Task: estimate the SevenNet-l3i5 (machine-learned potential) result for LiScTi2O6 [R3].
Answer: shear modulus (Hill average) 46.56 GPa, Young's modulus (Hill average) 124.4 GPa, elastic constant C11 235.1 GPa, elastic constant C12 102.8 GPa, elastic constant C13 67.14 GPa and elastic constant C33 204.5 GPa

Task: estimate the SOGGA result for the Sc-Ti-Cu compound ScTiCu$_{4}$ [P4/mmm, #123].
Answer: volume 13.6 Å³ per atom

Task: estimate the hybrid DFT (HSE06) result for gold cobalt sulfide (AuCoS$_{2}$) [P2/c, #13].
Answer: volume 16.6 Å³ per atom

Task: estimate the r²SCAN+D3(BJ) result for vanadium selenide (V$_{5}$Se$_{2}$) [I4/mmm, #139].
Answer: lattice constant a 3.108 Å, lattice constant c 21.96 Å, density 6.458 g/cm³, mean distance to the nearest neighbour 2.546 Å, shortest distance from Se to its first shell of neighbours 2.497 Å and longest distance from Se to its first shell of neighbours 2.628 Å

Task: estimate the DFT (PBEsol) result for the Mo-Al compound Mo$_{4}$Al [I4/m, #87].
Answer: volume 15.1 Å³ per atom

Q: What does DFT (PBEsol) give for the Ni-Pt-Bi compound NiPtBi$_{3}$ [P2$_{1}$/m, #11] (-1.5% [001] uniaxial strain)?
A: The volume is 22.8 Å³ per atom.

Task: estimate the GW (G0W0 from PBEsol) result for potassium tantalum selenide (KTaSe$_{2}$) [P6$_{3}$/mmc, #194].
Answer: computed band gap 0.98 eV

Q: What does PBEsol+D3(BJ) give for Ca2CdO3 [P-3m1]?
A: The computed band gap is 2.53 eV.

Task: estimate the HLE17 result for cesium ytterbium fluoride (CsYbF$_{3}$) [Pm$\bar{3}$m, #221] (remark: 4f levels left out).
Answer: median energy of the optical transitions 15.40 eV

Q: What does PET-OMat-S (machine-learned potential) give for barium strontium iodide (Ba$_{2}$SrI$_{6}$) [P$\bar{6}$2m, #189] (+1.6% [11$\bar{2}$0] uniaxial strain)?
A: The energy relative to the unstrained cell is 0.551 meV/atom and the uniaxial stress, positive in tension is 0.257 GPa.

Task: estimate the HSE06+BSE result for CH$_{7}$Ga$_{3}$O [P$\bar{1}$, #2].
Answer: binding energy of the lowest direct exciton 1.025 eV, energy of the lowest bright exciton 2.884 eV and refractive index at 589 nm with excitons 2.248

Task: estimate the DFT (PBEsol) result for the Ta-W-Co compound Ta$_{3}$WCo$_{8}$ [R3m, #160] (FM spin arrangement).
Answer: magnetic moment 0.16 μB per atom

Q: What does DFT (r2SCAN) give for the Fe-Pt-Ni compound FePt$_{4}$Ni$_{4}$ [I4/mmm, #139] (-2.4% [100] uniaxial strain)?
A: The magnetic moment is 0.87 μB per atom.

Q: What does DFT (PBEsol) give for titanium niobium tungsten carbide (Ti$_{2}$NbWC$_{3}$) [Cm, #8]?
A: The density is 8.500 g/cm³, the mean distance to the nearest neighbour is 2.098 Å, the lattice constant a is 10.04 Å, the lattice constant b is 3.059 Å, the lattice constant c is 5.286 Å and the β of the conventional cell is 100.4 °.

Task: estimate the DFT (r2SCAN) result for zinc chromium fluoride (ZnCrF$_{6}$) [R$\bar{3}$, #148].
Answer: formation energy -2.69 eV per atom

Q: What does DFT (PBEsol) give for cobalt oxide (Co$_{2}$O) [Pnnm, #58] (in the Co$_{2}$N lattice)?
A: The mean distance to the nearest neighbour is 1.801 Å and the mean distance from the O site to its 6 nearest neighbours is 1.896 Å.

Q: What does DFT (r2SCAN) give for Ni5Cu3In4 [P3m1] (at 12 GPa)?
A: The change in volume is -6.787 %.

Task: estimate the r²SCAN+rVV10 result for manganese ruthenium bromide (MnRuBr$_{6}$) [C2/m, #12].
Answer: density of states within about 0.2 eV of the Fermi level 0.332 states/eV per atom, spin polarisation near the Fermi level -9.56 % and largest spin moment on one atom 4.416 μB

Q: What does DFT (r2SCAN) give for nickel iridium silicide (Ni$_{3}$Ir$_{2}$Si$_{5}$) [C2/m, #12]?
A: The computed band gap is 0.00 eV.

Q: What does DFT (PBEsol) give for magnesium gallium selenide (MgGa$_{2}$Se$_{4}$) [P$\bar{4}$2m, #111]?
A: The volume is 24.8 Å³ per atom.

Measurements on unstrained SrRu2O6 (P-31m) find a = 5.204, c = 5.234 Å (295 K, X-ray powder diffraction).
Q: What does DFT (r2SCAN) give for strontium ruthenium oxide (SrRu$_{2}$O$_{6}$) [P$\bar{3}$1m, #162] (under biaxial strain of +1.5% in the (11$\bar{2}$0) plane)?
A: The lattice constant a is 5.307 Å, the lattice constant c is 5.193 Å, the density is 5.132 g/cm³, the mean distance to the nearest neighbour is 1.999 Å, the shortest distance from Ru to its first shell of neighbours is 1.925 Å and the longest distance from Ru to its first shell of neighbours is 1.940 Å.

Task: estimate the DFT (r2SCAN) result for Mo$_{3}$NbCN$_{3}$ [Amm2, #38].
Answer: density 8.701 g/cm³, mean distance to the nearest neighbour 2.139 Å, lattice constant a 3.009 Å, lattice constant b 6.003 Å, lattice constant c 9.189 Å and mean distance from the Mo site to its 6 nearest neighbours 2.209 Å

Task: estimate the PET-OMat-S (machine-learned potential) result for the Ta-Nb-W-Mo compound Ta$_{3}$Nb$_{3}$W$_{4}$Mo$_{4}$ [Amm2, #38] (50% unlike-species pairs, Amm2 ordering).
Answer: formation energy -0.05 eV per atom

Q: What does rev-vdW-DF2 give for Al2STe2 [C2/m]?
A: The formation energy is -0.66 eV per atom.